Simulation summary

* Po [R-3m], (10-11) surface, 13.1 Å film: LDA (remark: doubtful) surface energy γ 0.35 J/m²
* orthorhombic MgCoCrS4 [Imma, #74]: PBEsol+SOC largest atomic spin magnetic moment 2.822 μ_B, largest single-atom μ_orb (magnitude) 0.020 μ_B
* monoclinic SrBiAs [C2/c, #15], Sr-site Eu, 1 in 10: r2SCAN ΔE_sub -0.17 eV
* Rh4Co [C2/m], (001) surface, 5.6 Å film: r2SCAN calculated E_g 0.00 eV
* orthorhombic CrGe2 [Pnma, #62]: PBEsol+DMFT largest paramagnetic-state d-shell local moment at long times 0.158 μ_B, largest instantaneous d-shell moment m_inst 1.920 μ_B, quasi-particle mass in units of the bare band mass 1.265
* tetragonal ordered Ta0.5Nb0.5W2Mo [P-4m2, #115]: HSE06 bulk modulus B_0 286 GPa
* monoclinic Y6C2N [C2/m, #12], neutral C-on-N antisite defect, 36-atom cell, from the pure elements: r2SCAN formation energy E_f 2.39 eV
* tetragonal SiS2, Si-site In, 1 in 16: r²SCAN+D4 total magnetization of the cell 0.998 μ_B, largest atomic spin magnetic moment 0.078 μ_B
* cubic CuS [F-43m, #216]: PET-OMAD-S (machine-learned potential) volume per atom 16.8 A^3/atom [observed: CuS (P63/mmc): volume 16.96 Å³/atom (295 K, diffraction)]
* orthorhombic Pt2PdB [Cmcm, #63], (100) slab, 6.7 Å film: LDA (remark: doubtful: it includes the strain energy of another functional's geometry) surface energy γ 2.12 J/m²
* trigonal Pd2Si [P31m, #157], Pd-site Cd (11-fold site), 1 in 18: PBEsol DOS within ~0.4 eV of E_F 0.160 states/eV per atom
* triclinic Ti3Te [P1, #1], Te-site Cl, 1 in 8: r2SCAN DOS within ~0.4 eV of E_F 0.796 states/eV per atom
* monoclinic ZnWO4 [P21/c, #14], (010) slab, 11.7 Å film: r²SCAN+SOC surface energy γ 0.40 J/m²
* tetragonal Zr2MnCu [P4/mmm, #123], (110) slab, 4.5 Å film: r2SCAN DOS within ~0.2 eV of E_F 0.961 states/eV per atom, degree of spin polarisation around E_F -9.11 %, largest atomic spin magnetic moment 3.216 μ_B
* orthorhombic ordered Cd0.75Hg0.25Se0.5S0.5 [Amm2, #38]: HSE06 volume per atom 27.4 A^3/atom
* rhombohedral BaMnS2O8 [R-3, #148], neutral Cu interstitial, 36-atom cell, from the pure elements: PBEsol formation energy E_f 4.25 eV
* Ti3ZnC2 MAX phase, Ti-site Zr (3-fold site), 1 in 24: r2SCAN length of lattice vector a 3.077 Å, c-axis length 18.56 Å, mean dopant–neighbour distance over the 3 closest atoms 2.222 Å, ΔV_atom/V_atom 0.978 %
* monoclinic ordered Zr0.5Ti0.5Te2 [P2/m, #10], Zr-site Sc, 1 in 4: SevenNet-l3i5 (machine-learned potential) (remark: doubtful: it includes the strain energy of another functional's geometry) ΔE_sub -0.41 eV
* Cs4TeSSe4 [Cm]: HSE06 E_form -0.92 eV atom⁻¹
* Sr2SnO4 [P42/ncm], V substituting for Sn, 1 in 4: PBEsol+SOC total magnetization of the cell 1.001 μ_B, largest atomic spin magnetic moment 0.931 μ_B, largest single-atom μ_orb (magnitude) 0.055 μ_B
* PdNiSb [F-43m], Pb substituting for Sb, 1 in 8: HSE06 DOS within ~0.4 eV of E_F 0.475 states/eV per atom
* trigonal Nb3MoAl2C2 [P3m1, #156]: r²SCAN+SOC calculated E_g 0.00 eV
* FeCoNi, (001) surface slab, about 11 Å thick (on the ordered crystal's own axes), with Cu for the outermost Fe: HISS calculated E_g 0.00 eV
* α-Sr2VO4 [I4/mmm]: r2SCAN DOS within ~0.4 eV of E_F 0.266 states/eV per atom, degree of spin polarisation around E_F 93.75 %, largest atomic spin magnetic moment 0.986 μ_B